## AgIn3As2S2 (P-4m2)
DFT (PBEsol) results
VRH shear modulus G: 20.02 GPa
E_Hill: 54.02 GPa
elastic stiffness coefficient c11: 97.09 GPa
elastic stiffness coefficient c12: 34.89 GPa
elastic stiffness coefficient c13: 50.39 GPa
elastic stiffness coefficient c33: 72.78 GPa

## L12 Fe3Ga, -0.75% uniaxial strain along [111]
DFT (PBEsol) results
volume per atom: 12 Å^3/atom
expt.: unstrained Fe3Ga (Pm-3m): volume = 12.67 Å³/atom (diffraction)

## NiCd3 (Pm-3m)
LDA (VWN) results
calculated E_gap: 0.0 eV

## TiFe2Si3 (Cmmm)
r2SCAN meta-GGA results
volume per atom: 14 Å^3/atom

## Lu3NbO7 (Pnma)
DFT-LDA results
hole eff. mass (directional harmonic avg.): 1.788 m_e

## V2Nb2O7 (C2/m), on the lattice of V2Ti2O7
DFT (PBEsol) results
total magnetic moment per atom: 0.4 Bohr magnetons per atom

## Pu2Rh2In (P4/mbm), +4.5% shear strain between [110] and [001]
PBEsol+SOC results
electronic DOS in a window of about ±0.2 eV centered on the Fermi energy: 2.346 states/eV per atom
maximum site-projected spin moment: 4.414 μB
max. abs. orbital moment on a single atom: 2.514 μB

## β-O (R-3m)
r²SCAN+D3(BJ) results
maximum site-projected spin moment: 0.660 μB
total energy with respect to the C2/m structure: 4.33 meV/atom